low quartz (SiO₂) was studied in revPBE, where its computed energy gap equals 5.8 eV. When it is measured, the band gap is 9.0 eV (quartz, approximate).
Within DFT (PBE), a sheet of ZrSnSe₂Te₂ (uniaxial ε = +4.8% along the shortest lattice translation) is found to have a computed energy gap of 0.0 eV.
MnFeGa2 (space group P4/mmm) was studied in MS2, where its computed energy gap equals 0.0 eV.
A sheet of AsSbSe₃ was studied in DFT (PBE), where its computed energy gap equals 0.7 eV.
trigonal MgCd₅S₃Se₃ (space group P3m1) (biaxially strained by -0.5% in the (0001) plane) was studied in PBE+D4, where its computed energy gap equals 0.8 eV.
Within GW (G₀W₀@PBEsol), Cu2InGaO4 (space group P2/m) is found to have a computed energy gap of 1.7 eV.
Within HSE06+D3(BJ), tetragonal ordered In₀.₅Ga₀.₅As (space group P4̄m2) (constrained to the InGaP₂ lattice) is found to have a computed energy gap of 1.2 eV. Experimentally, In0.5Ga0.5As (alloy) has a band gap of 0.8 eV (polycrystal, 100 K, direct, n = 5e16 to 2.5e18 cm-3, photoconductivity).
orthorhombic Ge₂SiN₄ (space group Imma) (form 1 of Imma as input structure) was studied in HSE06@PBE, where its computed energy gap equals 3.5 eV.
Within DFT-LDA, monoclinic ordered Cd₀.₂₅Mg₀.₅Zn₀.₂₅S₀.₇₅Se₀.₂₅ (space group Cm) is found to have a computed energy gap of 1.8 eV.
rhombohedral ZrRuN₂ (space group R3̄m) was studied in DFT (PBEsol), where its computed energy gap equals 0.3 eV.
Within GLLB-SC, tetragonal InPS₄ (space group I4̄) (+3% strain along [100], no Poisson relaxation) is found to have a computed energy gap of 4.0 eV. Experiment gives unstrained InPS4 (I-4) a band gap of 3.44 eV.
Within LDA (VWN), PbSiP2 (space group P3m1) (+0.8% biaxial strain in the (0001) plane) (remark: doubtful: the gap is so narrow that the bands may be crossed or inverted) is found to have a computed energy gap of 0.1 eV.
rhombohedral Bi₅Sb₃ (space group R3m) (uniaxial strain ∥ [112̄0]: -0.8%) was studied in r2SCAN+D4, where its computed energy gap equals 0.0 eV.
Within DFT-LDA, rhombohedral ordered MgS₀.₅Se₀.₅ (space group R3m) is found to have a computed energy gap of 2.4 eV.
Within DFT (PBEsol), trigonal GaAl₂P₃ (space group P3m1) is found to have a computed energy gap of 1.4 eV.
rhombohedral La₂PtGeO₆ (space group R3̄) (constrained to the La₂PtSiO₆ lattice) was studied in AM05, where its computed energy gap equals 0.0 eV.
trigonal TiAl₂NbCo₈ (space group P3m1) was studied in DFT (PBE), where its computed energy gap equals 0.0 eV.
Within DFT (PBE), tetragonal SrCu₂B₂O₆ (space group I4/mcm) (remark: not the ground state) is found to have a computed energy gap of 0.0 eV.
trigonal ordered SnS₀.₅Se₁.₅ (space group P3m1) was studied in HSE06 hybrid DFT, where its computed energy gap equals 0.0 eV.
Within r2SCAN+rVV10, orthorhombic PtIr₃Ge₂Si₂ (space group Amm2) (constrained to the PtNi₃Ge₂Si₂ lattice) is found to have a computed energy gap of 0.0 eV.
Within r2SCAN+rVV10, trigonal TiSnSe₄ (space group P3m1) is found to have a computed energy gap of 0.2 eV.
Within AM05+U, defect chalcopyrite CdIn2Se4 (space group I-4) is found to have a computed energy gap of 0.9 eV. Experiment gives it a band gap of 1.3 eV (β, indirect, absorption edge).
orthorhombic ordered Hf₀.₅Zr₀.₅SnO₄ (space group Pmmm) was studied in HSEsol, where its computed energy gap equals 3.3 eV.
Within DFT (PBE), monoclinic Na₂VAlO₄ (space group C2/m) (AFM, alternating (110) planes) is found to have a computed energy gap of 0.0 eV.
Within DFT (PBE), cubic Au₂Pb (space group Fd3̄m) (biaxially strained by +1% in the (001) plane) is found to have a computed energy gap of 0.0 eV. Experimentally, unstrained Au2Pb (Fd-3m) has a band gap of 0 eV (a metal, no gap).
Within HSE06@PBE, a sheet of GeSb₂Te₄ (+1.5% in-plane biaxial strain) is found to have a computed energy gap of 0.6 eV.
Within PW91, a sheet of SnSeTe (+2.4% in-plane biaxial strain) is found to have a computed energy gap of 0.0 eV.
tetragonal NaO (space group P4₂/mmc) was studied in r2SCAN+rVV10, where its computed energy gap equals 0.0 eV.
NaCl-type SrSe was studied in GW (G₀W₀@PBE), where its computed energy gap equals 3.5 eV. In experiments on it, the band gap is 3.81 eV (NaCl type, single crystal, 2 K, indirect, X conduction band to Γ valence band).
Within DFT (PBE), tetragonal TaAlN (space group P4/nmm) is found to have a computed energy gap of 0.0 eV.
Within WC, rhombohedral MnSnSe₃ (space group R3) (uniaxial strain ∥ [0001]: -1%) is found to have a computed energy gap of 0.0 eV.
Within PBE+D3(BJ), trigonal ordered HgGaS₀.₅Se₁.₅ (space group P3m1) is found to have a computed energy gap of 0.0 eV.